## orthorhombic perovskite samarium scandium oxide
revPBE+D3 results
G$_{iso}$: 84.6 GPa
Young's modulus (isotropic average): 217 GPa
ν$_{iso}$: 0.282
C$_{11}$: 296 GPa
C$_{12}$: 112 GPa
C$_{13}$: 124 GPa

## hexagonal cadmium(II) selenide
AM05 results
G$_{iso}$: 16.0 GPa
Young's modulus (isotropic average): 43.2 GPa
ν$_{iso}$: 0.353
C$_{11}$: 71.8 GPa
C$_{12}$: 40.7 GPa
C$_{13}$: 34.0 GPa
measured: shear modulus 15 GPa (polycrystal, 298 K), Young's modulus 42 GPa, Poisson's ratio 0.37, C11 74.1 GPa (hexagonal, single crystal, 298 K), C12 45.2 GPa (hexagonal, point group 6mm, single crystal), C13 39.3 GPa (hexagonal, point group 6mm, single crystal)

## Ti5Si3 (P63/mcm)
OFR2 results
G$_{iso}$: 100 GPa
Young's modulus (isotropic average): 246 GPa
ν$_{iso}$: 0.225
C$_{11}$: 300 GPa
C$_{12}$: 119 GPa
C$_{13}$: 56.2 GPa
measured: shear modulus 96 GPa (single crystal, Hill average of elastic constants measured by resonance), Young's modulus 268 GPa (nanoindentation), Poisson's ratio 0.22 (hexagonal D88 (Mn5Si3 type), single crystal, derived from measured single-crystal elastic constants), C11 285 GPa (hexagonal Ti5Si3, 298 K), C12 106 GPa (single crystal, rectangular parallelepiped resonance), C13 53.4 GPa (single crystal, rectangular parallelepiped resonance)

## uvarovite garnet Cr$_2$Ca$_3$Si$_3$O$_{12}$
DFT-r2SCAN results
G$_{iso}$: 95.8 GPa
Young's modulus (isotropic average): 241 GPa
ν$_{iso}$: 0.255
C$_{11}$: 313 GPa
C$_{12}$: 89.4 GPa
C$_{13}$: 89.4 GPa
measured: shear modulus 92 GPa (uvarovite, garnet, single crystal, 298 K), C11 304 GPa (uvarovite, garnet, single crystal, 298 K), C12 91 GPa (uvarovite, garnet, single crystal, 298 K)